{"formula": "As4SSe5", "sg": "C2/m", "xc": "PET-OMat-S (machine-learned potential)", "incompressibility [GPa]": 26}
{"formula": "SiSeS", "sg": "Pm", "xc": "DFT-LDA", "computed bandgap [eV]": 2.17}
{"formula": "Na2CrO4", "sg": "R-3", "case": "-1% biaxial strain in the (0001) plane", "xc": "DFT-LDA", "V/N [Å3/atom]": 13.8, "lab value": "unstrained Na2CrO4 (Cmcm): volume 13.84 Å³/atom (diffraction)"}
{"formula": "K4Li2AlGaP4", "sg": "I222", "case": "8 GPa", "xc": "DFT (PBEsol)", "V/N [Å3/atom]": 19.0}
{"formula": "C42H24N16S2", "sg": "P-1", "xc": "rVV10", "formation energy per atom [eV atom⁻¹]": 0.07}
{"formula": "CrTi2SiC4", "sg": "P3m1", "xc": "PET-OMat-S (machine-learned potential)", "formation energy per atom [eV atom⁻¹]": 0.00}
{"formula": "InGaAlN3", "sg": "I4mm", "xc": "HSE06 hybrid DFT", "computed bandgap [eV]": 1.19}
{"formula": "LiNaBi2Te4", "sg": "Cmmm", "xc": "r2SCAN meta-GGA", "V/N [Å3/atom]": 30.8}
{"formula": "InAl5As3P3", "sg": "P3m1", "case": "-2.25% strain applied along the [11-20] axis", "xc": "DFT (PBEsol)", "V/N [Å3/atom]": 22.2}
{"formula": "cementite-type Cr3C", "xc": "r2SCAN+rVV10", "density of states within about 0.4 eV of the Fermi energy [states/eV per atom]": 0.758}
{"formula": "Li2Tl2SiS6", "sg": "Cc", "xc": "DFT-LDA", "orientationally averaged effective hole mass (harmonic average) [m_0]": 1.049}
{"formula": "Ni5Ag2Sb", "sg": "I4/mmm", "xc": "MACE-MPA-0 (machine-learned potential)", "C44 [GPa]": 75.99, "ν_VRH": 0.329, "polycrystalline longitudinal elastic wave velocity v_l [km/s]": 4.694, "polycrystalline shear wave velocity [km/s]": 2.370, "elastic Debye temperature θ_D [K]": 331.5}